First-principles data

According to Boltzmann equation in r2SCAN, zinc beryllium selenide (ZnBeSe<sub>2</sub>) [I-42d] has a ratio of coherence conductivity κ<sub>c</sub> to total lattice thermal conductivity κ<sub>L</sub> at 300 K (BTE with the r2SCAN functional) of 0.98 %, a ratio of maximum to minimum directional lattice thermal conductivity at 300 K from the Boltzmann transport equation with the r2SCAN functional of 1.02, a lowest principal lattice thermal conductivity at 300 K from the phonon Boltzmann equation with r2SCAN force constants of 17.78 W/(m·K), a mean fractional phonon linewidth at T = 300 K from r²SCAN Boltzmann transport calculations of 0.55 %, an orientation-averaged phonon thermal conductivity at 300 K from r²SCAN Boltzmann transport calculations of 17.90 W/(m·K) and an average lattice thermal conductivity at 300 K for a grain size of 20 nm (r2SCAN) of 3.52 W/(m·K). According to Boltzmann equation in r2SCAN, indium gallium nitride (InGa<sub>2</sub>N<sub>3</sub>) [Cmc2<sub>1</sub>] has a ratio of coherence conductivity κ<sub>c</sub> to total lattice thermal conductivity κ<sub>L</sub> at 300 K (BTE with the r2SCAN functional) of 0.00 %, a ratio of maximum to minimum directional lattice thermal conductivity at 300 K from the Boltzmann transport equation with the r2SCAN functional of 1.10, a lowest principal lattice thermal conductivity at 300 K from the phonon Boltzmann equation with r2SCAN force constants of 62.91 W/(m·K), a r2SCAN average phonon linewidth-to-frequency ratio at 300 K of 0.3 % and an average lattice thermal conductivity at 300 K (r2SCAN) of 66.4 W/(m·K). According to Boltzmann equation in r2SCAN, barium borophosphate [P3<sub>2</sub>21] has a ratio of coherence conductivity κ<sub>c</sub> to total lattice thermal conductivity κ<sub>L</sub> at 300 K (BTE with the r2SCAN functional) of 12.77 %, a ratio of maximum to minimum directional lattice thermal conductivity at 300 K from the Boltzmann transport equation with the r2SCAN functional of 2.94, a lowest principal lattice thermal conductivity at 300 K from the phonon Boltzmann equation with r2SCAN force constants of 1.59 W/(m·K), a mean fractional phonon linewidth at T = 300 K from r²SCAN Boltzmann transport calculations of 2.14 % and an average lattice thermal conductivity at 300 K (r2SCAN) of 2.63 W/(m·K). According to Boltzmann equation in r2SCAN+rVV10, ullmannite-type IrSbSe [P2<sub>1</sub>3] has a ratio of coherence conductivity κ<sub>c</sub> to total lattice thermal conductivity κ<sub>L</sub> at 300 K (BTE with the r2SCAN functional) of 0.45 %, a ratio of maximum to minimum directional lattice thermal conductivity at 300 K from the Boltzmann transport equation with the r2SCAN functional of 1.00, a lowest principal lattice thermal conductivity at 300 K from the phonon Boltzmann equation with r2SCAN force constants of 18.06 W/(m·K), a mean fractional phonon linewidth at T = 300 K from r²SCAN Boltzmann transport calculations of 0.23 % and a direction-averaged lattice thermal conductivity κ<sub>L</sub> at 300 K from dispersion-corrected r2SCAN of 18.1 W/(m·K). At the Boltzmann equation in r2SCAN level, orthorhombic calcium hafnate [Pnma] shows a ratio of coherence conductivity κ<sub>c</sub> to total lattice thermal conductivity κ<sub>L</sub> at 300 K (BTE with the r2SCAN functional) of 10.14 %, a ratio of maximum to minimum directional lattice thermal conductivity at 300 K from the Boltzmann transport equation with the r2SCAN functional of 1.17, a smallest principal value of the lattice thermal conductivity tensor at 300 K calculated with the r²SCAN functional of 4.47 W/(m·K), a mean fractional phonon linewidth at T = 300 K from r²SCAN Boltzmann transport calculations of 2.34 % and an orientation-averaged phonon thermal conductivity at 300 K from r²SCAN Boltzmann transport calculations of 4.91 W/(m·K). At the Boltzmann equation in r2SCAN level, MgBe2Te3 [Cc] shows a ratio of coherence conductivity κ<sub>c</sub> to total lattice thermal conductivity κ<sub>L</sub> at 300 K (BTE with the r2SCAN functional) of 0.77 %, a ratio of maximum to minimum directional lattice thermal conductivity at 300 K from the Boltzmann transport equation with the r2SCAN functional of 1.08, a lowest principal lattice thermal conductivity at 300 K from the phonon Boltzmann equation with r2SCAN force constants of 14.65 W/(m·K), a mean fractional phonon linewidth at T = 300 K from r²SCAN Boltzmann transport calculations of 0.57 % and an average lattice thermal conductivity at 300 K (r2SCAN) of 15.3 W/(m·K). At the Boltzmann equation in r2SCAN+rVV10 level, chalcopyrite lithium indium telluride [I-42d] shows a ratio of coherence conductivity κ<sub>c</sub> to total lattice thermal conductivity κ<sub>L</sub> at 300 K (BTE with the r2SCAN functional) of 1.57 %, a ratio of maximum to minimum directional lattice thermal conductivity at 300 K from the Boltzmann transport equation with the r2SCAN functional of 1.33, a lowest principal lattice thermal conductivity at 300 K from the phonon Boltzmann equation with r2SCAN force constants of 3.93 W/(m·K), a mean fractional phonon linewidth at T = 300 K from r²SCAN Boltzmann transport calculations of 1.32 % and an orientation-averaged phonon thermal conductivity at 300 K from r²SCAN Boltzmann transport calculations of 4.37 W/(m·K). According to Boltzmann equation in r2SCAN, hexagonal WSi2 [P6222] has a ratio of coherence conductivity κ<sub>c</sub> to total lattice thermal conductivity κ<sub>L</sub> at 300 K (BTE with the r2SCAN functional) of 2.00 %, a lattice thermal conductivity anisotropy κ<sub>max</sub>/κ<sub>min</sub> at 300 K (r2SCAN) of 1.42, a smallest principal value of the lattice thermal conductivity tensor at 300 K calculated with the r²SCAN functional of 12.61 W/(m·K), a r2SCAN average phonon linewidth-to-frequency ratio at 300 K of 0.7 % and an orientation-averaged phonon thermal conductivity at 300 K from r²SCAN Boltzmann transport calculations of 14.37 W/(m·K). When WSi2 (tetragonal, I4/mmm) is measured, the thermal conductivity is 0.48 W/(cm K). At the Boltzmann equation in r2SCAN level, Sc2UO6 [P42/mnm] shows a ratio of coherence conductivity κ<sub>c</sub> to total lattice thermal conductivity κ<sub>L</sub> at 300 K (BTE with the r2SCAN functional) of 5.20 %, a ratio of maximum to minimum directional lattice thermal conductivity at 300 K from the Boltzmann transport equation with the r2SCAN functional of 1.06, a lowest principal lattice thermal conductivity at 300 K from the phonon Boltzmann equation with r2SCAN force constants of 8.50 W/(m·K), a mean fractional phonon linewidth at T = 300 K from r²SCAN Boltzmann transport calculations of 1.82 % and an orientation-averaged phonon thermal conductivity at 300 K from r²SCAN Boltzmann transport calculations of 8.85 W/(m·K). At the Boltzmann equation in r2SCAN+rVV10 level, boron monosulfide [P6<sub>3</sub>/mmc] shows a ratio of coherence conductivity κ<sub>c</sub> to total lattice thermal conductivity κ<sub>L</sub> at 300 K (BTE with the r2SCAN functional) of 0.04 %, a r2SCAN+vdW average phonon linewidth-to-frequency ratio at 300 K of 0.3 % and an orientation-averaged phonon thermal conductivity at 300 K from r²SCAN Boltzmann transport calculations of 163.30 W/(m·K). At the Boltzmann equation in r2SCAN level, chalcopyrite zinc germanium phosphide [I-42d] shows a ratio of coherence conductivity κ<sub>c</sub> to total lattice thermal conductivity κ<sub>L</sub> at 300 K (BTE with the r2SCAN functional) of 1.00 %, a lattice thermal conductivity anisotropy κ<sub>max</sub>/κ<sub>min</sub> at 300 K (r2SCAN) of 1, a smallest principal value of the lattice thermal conductivity tensor at 300 K calculated with the r²SCAN functional of 41.46 W/(m·K), a r2SCAN average phonon linewidth-to-frequency ratio at 300 K of 0.7 % and an orientation-averaged phonon thermal conductivity at 300 K from r²SCAN Boltzmann transport calculations of 41.46 W/(m·K). In experiments on it, the thermal conductivity is 36 W/(m K) (chalcopyrite, single crystal). At the Boltzmann equation in r2SCAN+rVV10 level, ordered Cd<sub>0.5</sub>Zn<sub>0.5</sub>Te [I-42d] shows a ratio of coherence conductivity κ<sub>c</sub> to total lattice thermal conductivity κ<sub>L</sub> at 300 K (BTE with the r2SCAN functional) of 2.07 %, a ratio of maximum to minimum directional lattice thermal conductivity at 300 K from the Boltzmann transport equation with the r2SCAN functional of 1.09, a lowest principal lattice thermal conductivity at 300 K from the phonon Boltzmann equation with r2SCAN force constants of 5.07 W/(m·K), a mean fractional phonon linewidth at T = 300 K from r²SCAN Boltzmann transport calculations of 1.50 % and an orientation-averaged phonon thermal conductivity at 300 K from r²SCAN Boltzmann transport calculations of 5.36 W/(m·K). As measured, Cd0.5Zn0.5Te (alloy, F-43m) has a thermal conductivity of 2.473 W/(m K) (295 K, photopyroelectric diffusivity and effusivity). According to Boltzmann equation in r2SCAN, Ca<sub>2</sub>ZrTiGe<sub>2</sub>O<sub>10</sub> [P-1] has a ratio of coherence conductivity κ<sub>c</sub> to total lattice thermal conductivity κ<sub>L</sub> at 300 K (BTE with the r2SCAN functional) of 18.82 %, a ratio of maximum to minimum directional lattice thermal conductivity at 300 K from the Boltzmann transport equation with the r2SCAN functional of 1.54, a lowest principal lattice thermal conductivity at 300 K from the phonon Boltzmann equation with r2SCAN force constants of 2.50 W/(m·K), a mean fractional phonon linewidth at T = 300 K from r²SCAN Boltzmann transport calculations of 3.25 %, an orientation-averaged phonon thermal conductivity at 300 K from r²SCAN Boltzmann transport calculations of 3.27 W/(m·K) and an average lattice thermal conductivity at 300 K for a grain size of 20 nm (r2SCAN) of 2.13 W/(m·K). According to Boltzmann equation in r2SCAN, Y2Be2SiO7 [P-421m] has a ratio of coherence conductivity κ<sub>c</sub> to total lattice thermal conductivity κ<sub>L</sub> at 300 K (BTE with the r2SCAN functional) of 7.66 %, a ratio of maximum to minimum directional lattice thermal conductivity at 300 K from the Boltzmann transport equation with the r2SCAN functional of 1.11, a lowest principal lattice thermal conductivity at 300 K from the phonon Boltzmann equation with r2SCAN force constants of 7.42 W/(m·K), a mean fractional phonon linewidth at T = 300 K from r²SCAN Boltzmann transport calculations of 1.57 % and an average lattice thermal conductivity at 300 K (r2SCAN) of 7.69 W/(m·K). At the Boltzmann equation in r2SCAN+rVV10 level, 1T-hafnium disulfide [P-3m1] shows a ratio of coherence conductivity κ<sub>c</sub> to total lattice thermal conductivity κ<sub>L</sub> at 300 K (BTE with the r2SCAN functional) of 0.67 %, a lowest principal lattice thermal conductivity at 300 K from the phonon Boltzmann equation with r2SCAN force constants of 2.96 W/(m·K), a mean fractional phonon linewidth at T = 300 K from r²SCAN Boltzmann transport calculations of 2.75 % and a direction-averaged lattice thermal conductivity κ<sub>L</sub> at 300 K from dispersion-corrected r2SCAN of 13.62 W/(m·K). According to Boltzmann equation in r2SCAN, lanthanum gadolinium oxide (LaGdO<sub>2</sub>) [R-3m] has a ratio of coherence conductivity κ<sub>c</sub> to total lattice thermal conductivity κ<sub>L</sub> at 300 K (BTE with the r2SCAN functional) of 0.23 % and a mean fractional phonon linewidth at T = 300 K from r²SCAN Boltzmann transport calculations of 0.57 %. According to Boltzmann equation in r2SCAN, monazite-type lead selenate has a ratio of coherence conductivity κ<sub>c</sub> to total lattice thermal conductivity κ<sub>L</sub> at 300 K (BTE with the r2SCAN functional) of 36.15 %, a ratio of maximum to minimum directional lattice thermal conductivity at 300 K from the Boltzmann transport equation with the r2SCAN functional of 1.58, a lowest principal lattice thermal conductivity at 300 K from the phonon Boltzmann equation with r2SCAN force constants of 0.65 W/(m·K), a r2SCAN average phonon linewidth-to-frequency ratio at 300 K of 7.3 % and an average lattice thermal conductivity at 300 K (r2SCAN) of 0.821 W/(m·K). At the Boltzmann equation in r2SCAN level, lanthanum uranium oxide (La<sub>6</sub>UO<sub>12</sub>) [R-3] shows a ratio of coherence conductivity κ<sub>c</sub> to total lattice thermal conductivity κ<sub>L</sub> at 300 K (BTE with the r2SCAN functional) of 9.31 %, a lattice thermal conductivity anisotropy κ<sub>max</sub>/κ<sub>min</sub> at 300 K (r2SCAN) of 1.21, a smallest principal value of the lattice thermal conductivity tensor at 300 K calculated with the r²SCAN functional of 4.13 W/(m·K), a r2SCAN average phonon linewidth-to-frequency ratio at 300 K of 2.4 % and an orientation-averaged phonon thermal conductivity at 300 K from r²SCAN Boltzmann transport calculations of 4.42 W/(m·K). According to Boltzmann equation in r2SCAN+rVV10, kesterite Cu<sub>2</sub>ZnSiTe<sub>4</sub> has a ratio of coherence conductivity κ<sub>c</sub> to total lattice thermal conductivity κ<sub>L</sub> at 300 K (BTE with the r2SCAN functional) of 0.98 %, a ratio of maximum to minimum directional lattice thermal conductivity at 300 K from the Boltzmann transport equation with the r2SCAN functional of 1.05, a lowest principal lattice thermal conductivity at 300 K from the phonon Boltzmann equation with r2SCAN force constants of 8.41 W/(m·K), a mean fractional phonon linewidth at T = 300 K from r²SCAN Boltzmann transport calculations of 1.08 % and an orientation-averaged phonon thermal conductivity at 300 K from r²SCAN Boltzmann transport calculations of 8.69 W/(m·K). At the Boltzmann equation in r2SCAN level, cesium iron oxide (Cs<sub>3</sub>FeO<sub>3</sub>) [P2<sub>1</sub>/c] shows a ratio of coherence conductivity κ<sub>c</sub> to total lattice thermal conductivity κ<sub>L</sub> at 300 K (BTE with the r2SCAN functional) of 43.21 % and a r2SCAN average phonon linewidth-to-frequency ratio at 300 K of 6.4 %. According to Boltzmann equation in r2SCAN, ZrOSe [P2<sub>1</sub>3] has a ratio of coherence conductivity κ<sub>c</sub> to total lattice thermal conductivity κ<sub>L</sub> at 300 K (BTE with the r2SCAN functional) of 2.00 %, a ratio of maximum to minimum directional lattice thermal conductivity at 300 K from the Boltzmann transport equation with the r2SCAN functional of 1.00, a lowest principal lattice thermal conductivity at 300 K from the phonon Boltzmann equation with r2SCAN force constants of 8.09 W/(m·K), a mean fractional phonon linewidth at T = 300 K from r²SCAN Boltzmann transport calculations of 0.70 %, an orientation-averaged phonon thermal conductivity at 300 K from r²SCAN Boltzmann transport calculations of 8.09 W/(m·K) and an average lattice thermal conductivity at 300 K for a grain size of 20 nm (r2SCAN) of 2.89 W/(m·K). At the Boltzmann equation in r2SCAN+rVV10 level, Cd<sub>2</sub>SnGeP<sub>4</sub> [I-4] shows a ratio of coherence conductivity κ<sub>c</sub> to total lattice thermal conductivity κ<sub>L</sub> at 300 K (BTE with the r2SCAN functional) of 0.41 %, a ratio of maximum to minimum directional lattice thermal conductivity at 300 K from the Boltzmann transport equation with the r2SCAN functional of 1.11, a lowest principal lattice thermal conductivity at 300 K from the phonon Boltzmann equation with r2SCAN force constants of 12.33 W/(m·K), a mean fractional phonon linewidth at T = 300 K from r²SCAN Boltzmann transport calculations of 0.57 %, an orientation-averaged phonon thermal conductivity at 300 K from r²SCAN Boltzmann transport calculations of 13.24 W/(m·K) and an average κ<sub>lat</sub> (r2SCAN+vdW, 300 K, grain size 20 nm) of 2.15 W/(m·K). According to Boltzmann equation in r2SCAN+rVV10, copper mercury aluminum telluride (CuHg<sub>2</sub>AlTe<sub>4</sub>) [Pmn2<sub>1</sub>] has a ratio of coherence conductivity κ<sub>c</sub> to total lattice thermal conductivity κ<sub>L</sub> at 300 K (BTE with the r2SCAN functional) of 7.90 %, a ratio of maximum to minimum directional lattice thermal conductivity at 300 K from the Boltzmann transport equation with the r2SCAN functional of 1.66, a lowest principal lattice thermal conductivity at 300 K from the phonon Boltzmann equation with r2SCAN force constants of 0.83 W/(m·K), a mean fractional phonon linewidth at T = 300 K from r²SCAN Boltzmann transport calculations of 4.37 % and a direction-averaged lattice thermal conductivity κ<sub>L</sub> at 300 K from dispersion-corrected r2SCAN of 1.07 W/(m·K). At the Boltzmann equation in r2SCAN+rVV10 level, monoclinic As2Se3 [P21/c] shows a ratio of coherence conductivity κ<sub>c</sub> to total lattice thermal conductivity κ<sub>L</sub> at 300 K (BTE with the r2SCAN functional) of 4.42 %, a ratio of the largest to the smallest principal lattice thermal conductivity at 300 K in r2SCAN with van der Waals interactions of 4.79, a lowest principal lattice thermal conductivity at 300 K from the phonon Boltzmann equation with r2SCAN force constants of 0.69 W/(m·K), a r2SCAN+vdW average phonon linewidth-to-frequency ratio at 300 K of 1.2 % and an orientation-averaged phonon thermal conductivity at 300 K from r²SCAN Boltzmann transport calculations of 1.90 W/(m·K). Measurements on As2Se3 (phase not stated) find a thermal conductivity of 1.4 W/(m K) (298 K). According to Boltzmann equation in r2SCAN, bismuth zirconium oxide (BiZrO<sub>4</sub>) [P-1] has a ratio of coherence conductivity κ<sub>c</sub> to total lattice thermal conductivity κ<sub>L</sub> at 300 K (BTE with the r2SCAN functional) of 23.45 %, a ratio of maximum to minimum directional lattice thermal conductivity at 300 K from the Boltzmann transport equation with the r2SCAN functional of 1.18, a lowest principal lattice thermal conductivity at 300 K from the phonon Boltzmann equation with r2SCAN force constants of 2.13 W/(m·K), a mean fractional phonon linewidth at T = 300 K from r²SCAN Boltzmann transport calculations of 3.16 % and an orientation-averaged phonon thermal conductivity at 300 K from r²SCAN Boltzmann transport calculations of 2.35 W/(m·K). According to Boltzmann equation in r2SCAN+rVV10, NaNbSe2 [P63/mmc] has a ratio of coherence conductivity κ<sub>c</sub> to total lattice thermal conductivity κ<sub>L</sub> at 300 K (BTE with the r2SCAN functional) of 1.32 %, a ratio of maximum to minimum directional lattice thermal conductivity at 300 K from the Boltzmann transport equation with the r2SCAN functional of 2.74, a lowest principal lattice thermal conductivity at 300 K from the phonon Boltzmann equation with r2SCAN force constants of 4.62 W/(m·K), a mean fractional phonon linewidth at T = 300 K from r²SCAN Boltzmann transport calculations of 0.81 % and an orientation-averaged phonon thermal conductivity at 300 K from r²SCAN Boltzmann transport calculations of 9.96 W/(m·K). According to Boltzmann equation in r2SCAN, MgC2O4 [P21/c] has a ratio of coherence conductivity κ<sub>c</sub> to total lattice thermal conductivity κ<sub>L</sub> at 300 K (BTE with the r2SCAN functional) of 5.04 %, a ratio of maximum to minimum directional lattice thermal conductivity at 300 K from the Boltzmann transport equation with the r2SCAN functional of 2.29, a lowest principal lattice thermal conductivity at 300 K from the phonon Boltzmann equation with r2SCAN force constants of 4.81 W/(m·K), a mean fractional phonon linewidth at T = 300 K from r²SCAN Boltzmann transport calculations of 1.76 % and an average lattice thermal conductivity at 300 K (r2SCAN) of 7.04 W/(m·K). At the Boltzmann equation in r2SCAN+rVV10 level, orthorhombic PdS2 [Pbca] shows a ratio of coherence conductivity κ<sub>c</sub> to total lattice thermal conductivity κ<sub>L</sub> at 300 K (BTE with the r2SCAN functional) of 0.26 %, a ratio of maximum to minimum directional lattice thermal conductivity at 300 K from the Boltzmann transport equation with the r2SCAN functional of 11.62, a vdW-corrected r2SCAN phonon thermal conductivity κ<sub>ph</sub> in the direction of poorest heat conduction at 300 K of 2.957 W/(m·K), a r2SCAN+vdW average phonon linewidth-to-frequency ratio at 300 K of 0.6 % and an orientation-averaged phonon thermal conductivity at 300 K from r²SCAN Boltzmann transport calculations of 22.51 W/(m·K). At the Boltzmann equation in r2SCAN+rVV10 level, Na2ZnGeO4 [Pc] shows a ratio of coherence conductivity κ<sub>c</sub> to total lattice thermal conductivity κ<sub>L</sub> at 300 K (BTE with the r2SCAN functional) of 6.03 %, a ratio of maximum to minimum directional lattice thermal conductivity at 300 K from the Boltzmann transport equation with the r2SCAN functional of 1.53, a lowest principal lattice thermal conductivity at 300 K from the phonon Boltzmann equation with r2SCAN force constants of 4.97 W/(m·K), a mean fractional phonon linewidth at T = 300 K from r²SCAN Boltzmann transport calculations of 2.25 % and a direction-averaged lattice thermal conductivity κ<sub>L</sub> at 300 K from dispersion-corrected r2SCAN of 6.38 W/(m·K). According to Boltzmann equation in r2SCAN, copper beryllium gallium sulfide (CuBe<sub>2</sub>GaS<sub>4</sub>) [I-42m] has a ratio of coherence conductivity κ<sub>c</sub> to total lattice thermal conductivity κ<sub>L</sub> at 300 K (BTE with the r2SCAN functional) of 0.74 %, a ratio of maximum to minimum directional lattice thermal conductivity at 300 K from the Boltzmann transport equation with the r2SCAN functional of 1.21, a lowest principal lattice thermal conductivity at 300 K from the phonon Boltzmann equation with r2SCAN force constants of 17.55 W/(m·K), a mean fractional phonon linewidth at T = 300 K from r²SCAN Boltzmann transport calculations of 0.78 % and an average lattice thermal conductivity at 300 K (r2SCAN) of 20.0 W/(m·K). At the Boltzmann equation in r2SCAN level, ZnInPS [R3m] shows a ratio of coherence conductivity κ<sub>c</sub> to total lattice thermal conductivity κ<sub>L</sub> at 300 K (BTE with the r2SCAN functional) of 1.00 %, a ratio of maximum to minimum directional lattice thermal conductivity at 300 K from the Boltzmann transport equation with the r2SCAN functional of 1.22, a lowest principal lattice thermal conductivity at 300 K from the phonon Boltzmann equation with r2SCAN force constants of 12.29 W/(m·K), a mean fractional phonon linewidth at T = 300 K from r²SCAN Boltzmann transport calculations of 2.00 % and an average lattice thermal conductivity at 300 K (r2SCAN) of 13.2 W/(m·K). At the Boltzmann equation in r2SCAN level, Hf3ZrO8 [P1] shows a ratio of coherence conductivity κ<sub>c</sub> to total lattice thermal conductivity κ<sub>L</sub> at 300 K (BTE with the r2SCAN functional) of 4.00 %, a ratio of maximum to minimum directional lattice thermal conductivity at 300 K from the Boltzmann transport equation with the r2SCAN functional of 1.18, a lowest principal lattice thermal conductivity at 300 K from the phonon Boltzmann equation with r2SCAN force constants of 8.56 W/(m·K), a mean fractional phonon linewidth at T = 300 K from r²SCAN Boltzmann transport calculations of 1.80 %, an orientation-averaged phonon thermal conductivity at 300 K from r²SCAN Boltzmann transport calculations of 9.36 W/(m·K) and an average lattice thermal conductivity at 300 K for a grain size of 20 nm (r2SCAN) of 3.76 W/(m·K).